Calculations on monoclinic SrMo2O4 [P21/m] with r2SCAN+U yield a magnetization M of 0.0 μ_B/atom.

Calculations on rhombohedral BaZn3V2O8(OH)2 [R-3m] with r²SCAN yield a B_0 of 102 GPa.

Calculations on monoclinic BaTiS2 [P21/m] with r²SCAN yield an atomic volume of 24 Å3/atom.

Calculations on ZrGeF6 [Fm-3m] with HSE yield an atomic volume of 19 Å3/atom.

With r²SCAN, we obtain for monoclinic Ta5Zn18 [C2/m] an atomic volume of 15 Å3/atom.

With r2SCAN+U+rVV10, we obtain for PdCrCl6 [P2/c] a maximum local moment m_max of 2.74 μ_B, a magnetic polarization J of 0.00 T and a min(E_non-FM) − E_FM of -11 meV per magnetic atom.

With r2SCAN+rVV10, we obtain for Cs2LaBr5 [P21/m] a magnetization M of 0.0 μ_B/atom.

Experimentally, SiAs (C2/m) has a band gap of 1.45 eV (powder, diffuse reflectance). With HSE, we obtain for SiAs [Amm2] a calculated direct gap E_g^dir of 1.97 eV.

With r²SCAN, we obtain for tetragonal CaFe2P2 [I4/mmm] a rigidity modulus of 40.2 GPa and an elastic modulus of 99 GPa.

With r2SCAN+rVV10, we obtain for triclinic Hg4O3Br [P-1] a crystallographic density D_x of 9.71 g/cc, an E_compound − E_competing phases of 19 meV atom⁻¹ and an E_coh per atom of 2.07 eV per atom.

Experimentally, GdNi5 (P6/mmm) has a saturation moment per atom of 1.02 μB (CaCu5 type). With r²SCAN, we obtain for hexagonal GdNi5 [P6/mmm] a maximum local moment m_max of 7.09 μ_B, a magnetic polarization J of 0.76 T, a spin polarization ratio at the Fermi energy (absolute value) of 56 % and a min(E_non-FM) − E_FM of -18 meV per magnetic atom.

With r²SCAN, we obtain for Lu2CoSi3 [P6/mmm] a magnetization M of 0.0 μ_B/atom.

With r²SCAN, we obtain for La9Ni2As6Te2 [R-3m] a calculated VBM–CBM gap of 0.0 eV.

With r²SCAN, we obtain for Na2Mn(SO4)F2 [C2/m] (element: Na) an energy above hull after full Na removal of 10 meV atom⁻¹.

With r²SCAN, we obtain for tetragonal AcCuSn [I41md] a rigidity modulus of 27.1 GPa and an elastic modulus of 71.5 GPa.

Calculations on tetragonal Li6TeS2 [I4/mmm] with HSEsol yield a calculated direct gap E_g^dir of 3.33 eV and a crystallographic density D_x of 2.50 g/cc.

Calculations on trigonal Na2ThF6 [P-3] with TASK yield a calculated difference between the minimum direct gap and the fundamental gap with the TASK functional of 0.00 eV.

Experimentally, CaCd2P2 (P-3m1) has a band gap of 1.58 eV (powder, photoluminescence) and a density of 4.87 g/cm³ (CaAl2Si2 type, X-ray density, X-ray diffraction). Calculations on CaCd2P2 [P-3m1] with HSEsol yield a calculated direct gap E_g^dir of 1.62 eV, a crystallographic density D_x of 4.99 g/cc and an E_compound − E_competing phases of -105 meV atom⁻¹.

With r²SCAN, we obtain for hexagonal GdHSe [P-6m2] a calculated direct gap E_g^dir of 2.53 eV.

With r²SCAN, we obtain for RbF2 [I4/mmm] a crystallographic density D_x of 3.46 g/cc, an E_compound − E_competing phases of 36 meV atom⁻¹ and an E_coh per atom of 2.84 eV per atom.

With HSE, we obtain for hexagonal LaAcCl6 [P-6] a calculated direct gap E_g^dir of 6.03 eV.

Experimentally, KB5O6(OH)4·2H2O (Aea2) has a density of 1.74 g/cm³ (santite, measured specific gravity). Calculations on orthorhombic KB5O6(OH)4·2H2O [Aea2] with r2SCAN+rVV10 yield a crystallographic density D_x of 1.82 g/cc and an E_coh per atom of 5.19 eV per atom.

Calculations on tetragonal LaNi4Sn2 [I4/mcm] with r²SCAN yield a crystallographic density D_x of 8.66 g/cc, an E_compound − E_competing phases of 6 meV atom⁻¹, an E_coh per atom of 4.56 eV per atom and a density of states at the Fermi level of 0.56 per eV per atom.

Calculations on MnAuF5 [Cm] with r2SCAN+U yield a magnetization M of 0.0 μ_B/atom.